DFT results

* trigonal CaCu2As2 (P-3m1): SCAN (remark: doubtful: it includes the strain energy of another functional's geometry) formation energy -0.49 eV per atom
* tetragonal ordered Sc0.625Ga0.375N (P4mm): DD-RSH-CAM calculated band gap 1.70 eV
* rhombohedral ordered Ga0.4Al0.6As (R3m): PET-OMat-S+D3(BJ) (machine-learned potential) volume 22.8 Å³ per atom
* orthorhombic InGa3Al2N6 (C222): PET-OMAD-S+D3(BJ) (machine-learned potential) formation energy -0.83 eV per atom
* tetragonal GaSb4P2As3 (I-4m2): LDA volume 26.8 Å³ per atom
* trigonal Hg4Zn2S3Se3 (P3m1): LDA volume 24.2 Å³ per atom
* 8H-carborundum (P6_3mc), +1.5% axial strain in the [1-100] direction: r2SCAN+D3(BJ)-ATM lowest optical phonon at the zone centre (negative if imaginary) 114.2 cm⁻¹, mean electronic relative permittivity 6.604, long-wavelength refractive index (mean over directions) 2.570; vs observed: unstrained SiC (hexagonal, P63mc): refractive index = 2.75 (single crystal, at 413.3 nm, 298 K); unstrained SiC (phase not stated): electronic permittivity = 6.7 (table mostly at 300 K)
* trigonal KLiHgF6 (P312): HSEsol (remark: without LO-TO splitting) highest zone-center phonon 485 cm⁻¹
* WFe4 (I4/mmm): HSE06 formation energy 0.15 eV per atom
* triclinic Ti2Sn2Te3SSe4 (P1): r2SCAN (remark: without LO-TO splitting) highest zone-center phonon 404 cm⁻¹
* triclinic Bi4O7 (P-1), +2% equibiaxial strain in (001), other strain components zero: HSE06 calculated band gap 2.20 eV; vs observed: unstrained Bi4O7 (P-1): band gap = 1.89 eV (optical gap quoted from earlier work)
* HgBe3S3Se (R3m): PBEsol lowest optical phonon at the zone centre (negative if imaginary) 35.98 cm⁻¹